DFT results

Calculations on SnSi3 (P3m1) (on the lattice of GeSi3) with DFT (LDA) yield an electronic DOS in a window of about ±0.2 eV centered on the Fermi energy of 0.091 states/eV per atom, a G$_{VRH}$ of 44.50 GPa, a VRH-averaged elastic modulus E of 119.3 GPa, a c$_{11}$ of 185.3 GPa, a c$_{12}$ of 107.6 GPa and a c$_{13}$ of 72.36 GPa.
With DFT-r2SCAN, we obtain for SnSiGeO$_6$ (#1) ((001) plane strained biaxially by -4.5%, remaining dimensions unchanged) (remark: doubtful) a reciprocal of the direction-averaged inverse hole effective mass of 4.616 m_0 and a strain energy E$_s$ of 14.29 meV/atom.
With PET-OMat-S (machine-learned potential), we obtain for W3Mo5N8 (Cm) (+1% biaxial strain in the (001) plane) a strain energy E$_s$ of 2.937 meV/atom and a mean in-plane stress (negative in compression) of 4.718 GPa.
With DFT-r2SCAN, we obtain for L12 TiPt$_3$ a mean atomic volume of 15.1 Å³/atom. When TiPt3 (Pm-3m) is measured, the volume is 14.80 Å³/atom (diffraction).
With GFN1-xTB (tight binding), we obtain for W$_4$SSe$_7$ (#156) ((0001) in-plane biaxial strain of +2.4%) a reciprocal of the direction-averaged inverse hole effective mass of 0.719 m_0, a strain energy E$_s$ of 13.05 meV/atom and a mean in-plane stress (negative in compression) of 4.525 GPa.
With DFT-PBEsol, we obtain for RhCo (#187) ((10$\bar{1}$0) in-plane biaxial strain of -2.4%) (remark: without LO-TO splitting) an ω$_{max}$(Γ) of 314 cm⁻¹.
Calculations on nickel (Ni) with DFT (LDA) yield a bulk modulus K of 261 GPa. Experimentally, it has a bulk modulus of 176 GPa (polycrystal, annealed, commercial purity).
With rev-vdW-DF2, we obtain for PbSi$_3$C$_3$Sn (#156) ((0001) plane strained biaxially by +1.6%, remaining dimensions unchanged) a strain energy E$_s$ of 8.877 meV/atom and a mean in-plane stress (negative in compression) of 5.709 GPa.
With SCAN, we obtain for NiAs-type AuSn an electronic DOS in a window of about ±0.2 eV centered on the Fermi energy of 0.301 states/eV per atom and an average electron speed at the Fermi level of 11.61 10⁵ m/s.
Calculations on W$_4$GaSe$_8$ (#216) with DFT-r2SCAN (remark: doubtful: it includes the strain energy of another functional's geometry) yield a ΔH$_f$ of -0.51 eV/atom.
With DFT-r2SCAN, we obtain for CdB$_2$HfO$_6$ (#148) (at 6 GPa) a theoretical VBM–CBM gap of 4.93 eV.
Calculations on Sr$_4$As$_2$O (#139) (uniaxial strain ε = +1.5% along [110]) with revPBE yield a mean atomic volume of 29.1 Å³/atom.
Calculations on CsLiCu2Cl6 (I-4m2) (at 1.5 GPa) with DFT-PBEsol yield an electronic DOS in a window of about ±0.2 eV centered on the Fermi energy of 0.216 states/eV per atom.
With DFT (LDA), we obtain for dimanganese arsenide (Mn$_2$As) (#129) a magnetization M of 1.55 μB per atom.
With HSE06@PBE, we obtain for InGaS$_2$ (#187) a theoretical E$_g$ (direct) of 1.812 eV.
Calculations on Zr$_4$TiN$_5$ (#166) ((0001) in-plane biaxial strain of -0.5%) with DFT-PBEsol yield a cell length a of 3.163 Å, a lattice parameter c of 38.96 Å, a density ρ of 7.125 g/cm^3, a mean nearest-neighbour distance of 2.231 Å, a shortest bond length from Zr to its first coordination sphere of 2.253 Å and a longest Zr–neighbour distance in the first coordination sphere of 2.268 Å.
With PET-MAD-S 1.6 (machine-learned potential), we obtain for ruthenium monosilicide (RuSi) (#198) (constrained to the CoSi lattice) an isotropic aggregate V$_P$ of 8.393 km s⁻¹, a transverse acoustic velocity v$_T$ in polycrystalline form of 4.302 km s⁻¹ and an elastic Debye temperature θ$_D$ of 655.4 K.
With DFT-PBE, we obtain for LiGaTe2 (R-3m) a ΔH$_f$ of -0.45 eV/atom.
Calculations on WMoN$_2$ (#164) (uniaxial strain ε = -4.5% along [1$\bar{1}$00]) with DFT-PBE yield a mean atomic volume of 9.9 Å³/atom.
With DFT-PBE, we obtain for Ca2ZnGe3H2 (Pm) (+0.8% biaxial strain in the (100) plane) an electronic DOS in a window of about ±0.2 eV centered on the Fermi energy of 0.035 states/eV per atom, a strain energy E$_s$ of 0.839 meV/atom and a mean in-plane stress (negative in compression) of 1.130 GPa.
Calculations on barium indium niobate (Ba$_2$InNbO$_6$) (#123) (at 12 GPa) with PET-OMat-S (machine-learned potential) yield a mean atomic volume of 13.9 Å³/atom.
With HSE06@PBE, we obtain for RbKS$_3$ (#36) (uniaxial strain ε = +3% along [001]) a theoretical VBM–CBM gap of 2.37 eV.
With MACE-MPA-0 (machine-learned potential), we obtain for Sc$_2$AlP$_3$ (#187) a ΔH$_f$ of -0.98 eV/atom.
With DFT-PBEsol, we obtain for CoPdNi$_2$Ge$_4$ (#6) an electronic DOS in a window of about ±0.2 eV centered on the Fermi energy of 0.325 states/eV per atom.